Calculated properties

crystal & space group & case & theory & remark & calculated band gap [eV] & lab value \\
\hline
MgZnSi2P4 & I-4 & - & GGA-PBEsol & - & 1.19 & - \\
Cd$_5$Hg$_3$S$_5$Se$_3$ & P3m1 & - & r²SCAN & - & 0.25 & - \\
TiPt2S2Se4 & P3m1 & - & GFN1-xTB (tight binding) & doubtful: it relaxed to a cell whose proportions differ from the given one's by over 8% & 0.00 & - \\
1T-platinum diselenide & P$\bar{3}$m1 & - & rev-vdW-DF2 & - & 0.00 & PtSe2 (1T, P-3m1): band gap = 0.62 eV (film, bilayer, scanning tunneling spectroscopy) \\
MoHfS$_2$Te$_2$ & P$\bar{6}$m2 & - & HSE & - & 0.00 & - \\
CoNb$_4$ & Fmmm & - & HSE & - & 0.00 & - \\
Ti$_2$GeO & R3m & - & HSE & - & 0.00 & - \\
LuSH & P$\bar{6}$m2 & at the lattice parameters of YSH & TM & - & 1.57 & - \\
In2SSe2 & I41md & - & GGA-PBEsol & - & 1.36 & - \\
WTa$_4$ & R$\bar{3}$m & at the lattice parameters of V$_4$W & r²SCAN & - & 0.00 & - \\
Y$_2$AsO$_2$ & I4/mmm & - & HSE & - & 0.00 & - \\
orthorhombic chromium monoboride & - & shear strain of +2.4% between the [100] and [010] directions & HSE & - & 0.00 & unstrained CrB (orthorhombic, Bf type, Cmcm): band gap = 0 eV (metallic, no gap) \\
Ni2In-type CoMnGe & - & +3% uniaxial deformation along [11$\bar{2}$0] & r²SCAN & - & 0.00 & - \\
Mo$_2$W$_3$Ta & Cmm2 & - & HSE & - & 0.00 & - \\
SnSi$_6$C & Pm & -1.5% biaxial strain parallel to (100) & GFN1-xTB (tight binding) & - & 0.00 & - \\
CdAgKS$_2$ & P2/c & - & DD-RSH-CAM & - & 3.68 & CdAgKS2 (alloy, P-3m1): band gap = 1.92 eV (diffuse reflectance) \\
NbAu & P21/m & - & PBEsol+DMFT & - & 0.00 & - \\
MgCd5S4Se2 & Cm & - & r²SCAN & - & 1.68 & - \\
Sn3PtS6Se2 & P3m1 & - & HSE12 & - & 1.26 & - \\
SnTi$_3$ & Pm$\bar{3}$m & (001) biaxial strain, ε$_∥$ = +1.6%, ε$_⊥$ = 0 & HSE & - & 0.00 & - \\
NbTiHfN$_3$ & I4mm & - & sX-LDA & - & 0.00 & - \\
ScK$_2$SbTe$_3$S & Pm & +1.2% uniaxial deformation along [001] & GGA-PBEsol & - & 1.40 & - \\
Al$_2$AuAgO$_4$ & P$\bar{6}$m2 & at a pressure of 10 GPa & sX-LDA & - & 1.70 & - \\
Sc$_2$CH$_2$ & P$\bar{3}$m1 & (0001) biaxial strain, ε$_∥$ = +1%, ε$_⊥$ = 0 & r²SCAN & - & 0.00 & - \\